Computed values

SOGGA gives zinc metasilicate ilmenite ([0001] axis strained uniaxially by +3.6%) an energy relative to the unstrained cell of 9.366 meV/atom and a uniaxial stress, positive in tension of 9.361 GPa. r²SCAN predicts that HfTa2Zn3 (space group P4/mmm) has a density of 12.46 g/cm³, a mean distance to the nearest neighbour of 2.762 Å, a lattice constant a of 3.359 Å, a lattice constant c of 8.702 Å and a mean distance from the Ta site to its 14 nearest neighbours of 2.940 Å. PBEsol predicts that CsLiInBi (space group R3m) (remark: doubtful: the gap is so narrow that the bands may be inverted) has a hole mass (harmonic mean over directions) of 0.275 m_e. HSE06 gives YHfNO₂ (space group I2₁2₁2₁) (external pressure of 5 GPa) a lattice constant a of 5.591 Å, a lattice constant b of 5.688 Å, a lattice constant c of 7.921 Å, a density of 8.264 g/cm³, a mean distance to the nearest neighbour of 2.110 Å and a shortest distance from Y to its first shell of neighbours of 2.241 Å. PBEsol+D3 predicts that C4H10N2O2 (space group Pnma) has a calculated smallest direct gap of 4.379 eV. HSEsol predicts that SnS (space group P4/nmm) has a calculated band gap of 0.56 eV. Measurements on SnS (phase not stated) find a band gap of 1.1 eV (indirect, bulk). BEEF-vdW gives ZrSnS₂Te₂ (space group P3̄m1) (remark: doubtful) a density of states within about 0.2 eV of the Fermi level of 0.457 states/eV per atom. LDA+SOC gives SnGeTe₃ (space group P3̄1m) a calculated band gap of 0.00 eV. r²SCAN predicts that CoPtCu₅ (space group Cm) ((001) biaxial strain, ε = +2%) has a density of states within about 0.2 eV of the Fermi level of 0.553 states/eV per atom, a spin polarisation near the Fermi level of -47.47 % and a largest spin moment on one atom of 1.961 μB. rVV10 gives C₂HCl₅ (space group Pnma) (external pressure of 1.5 GPa) a hole mass (harmonic mean over directions) of 2.491 m_e. GLLB-SC gives CdZn₅Se₄Te₂ (space group P31m) a hole mass (harmonic mean over directions) of 0.279 m_e. MACE-MPA-0 (machine-learned potential) predicts that FeCo₂Ni₂ (space group R3m) ((0001) biaxial strain, ε = +1.5%) has a volume of 11.4 Å³/atom. PBEsol gives Sc₃Y₂Ga₂N₇ (space group R3m) a calculated band gap of 0.33 eV. rVV10 gives pentaerythritol (C₅H₁₂O₄) a volume of 7.3 Å³/atom. As measured, it has a volume of 7.49 Å³/atom (15 K, diffraction). r²SCAN gives Cu₂B₂S₃Se (space group Pc) ([100] axis strained uniaxially by -1.5%) a longest distance from S to its first shell of neighbours of 1.981 Å and a mean transverse strain of 0.394 %. HISS predicts that SrRuTeO₆ (space group P312) ((0001) biaxial strain, ε = -1.5%) has a calculated band gap of 2.97 eV. r2SCAN+rVV10 gives W₂Rh₂CoAl₅ (space group P1) (P1-ordered) (remark: doubtful: it includes the strain energy of another functional's geometry) a formation energy of -0.46 eV/atom. HSE06+D3(BJ) gives C₆H₁₄N₂Te₁₀ (space group P1̄) ([100] axis strained uniaxially by -1.6%) a calculated band gap of 1.24 eV. r²SCAN predicts that C2N4O4Te3 (space group C2/c) (at 3 GPa) has a calculated band gap of 0.48 eV. HSE06 predicts that Hf3Fe2Ni (space group I4/mmm) (I4/mmm order with 56% unlike pairs) (remark: doubtful: it includes the strain energy of another functional's geometry) has an energy relative to the P4/mmm order of 4.582 meV/atom. TM gives BeMgO₂ (space group I4̄2d) a mean electron effective mass of 0.40 m_e. HSE06 predicts that CoPdZrSi₂ (space group F222) has a density of states within about 0.4 eV of the Fermi level of 0.390 states/eV per atom. B1WC gives LuVAsO (space group Pmma) a largest spin moment on one atom of 2.400 μB. PBEsol gives Hf3Si3N8 (space group R3) (+4.5% biaxial strain in the (0001) plane) an energy relative to the unstrained cell of 36.40 meV/atom and a mean in-plane stress, positive in tension of 9.514 GPa. HSE06 gives chalcopyrite copper aluminium disulphide ((001) biaxial strain, ε = -1%) a lattice constant a of 5.278 Å, a lattice constant c of 10.55 Å, a density of 3.494 g/cm³, a mean distance to the nearest neighbour of 2.269 Å, a shortest distance from Cu to its first shell of neighbours of 2.318 Å and a longest distance from Cu to its first shell of neighbours of 2.318 Å. In the lab, unstrained CuAlS2 (chalcopyrite, I-42d) shows a = 5.323, c = 10.44 Å (298 K) and a density of 3.47 g/cm³. PBEsol+DMFT predicts that Ca₃Ni₂O₅ (space group Cmmm) has a largest lasting moment of a d shell in the paramagnet of 1.748 μB and a largest instantaneous moment of a d shell of 1.826 μB. rVV10 predicts that Y₂OS₂ (space group P4/nmm) (using the Bi₂OS₂ cell parameters) has a calculated smallest direct gap of 0.319 eV. PBEsol predicts that FeRu4In5 (space group P4/mmm) (at 7.5 GPa) has a lattice constant a of 3.153 Å, a lattice constant c of 15.52 Å, a density of 11.13 g/cm³, a mean distance to the nearest neighbour of 2.708 Å, a shortest distance from In to its first shell of neighbours of 2.686 Å and a longest distance from In to its first shell of neighbours of 3.153 Å. r²SCAN gives YOs2Ge2 (space group I4/mmm) a lowest optical phonon at the zone centre (negative if imaginary) of 95.80 cm⁻¹. PET-OMat-S (machine-learned potential) gives Ba2Zn7Cd (space group P-4m2) (remark: doubtful: it relaxed to a cell whose proportions differ from the given one's by over 8%) a formation energy of -0.20 eV/atom. PET-OMAD-S (machine-learned potential) predicts that CdZn2Bi2 (space group P-3m1) has a volume of 25.2 Å³/atom. r2SCAN+D3(BJ) predicts that C10H8Br2Cl2N2Pt (space group P-1) (at 2 GPa) (remark: without LO-TO splitting) has a highest zone-center phonon frequency of 3229 cm-1.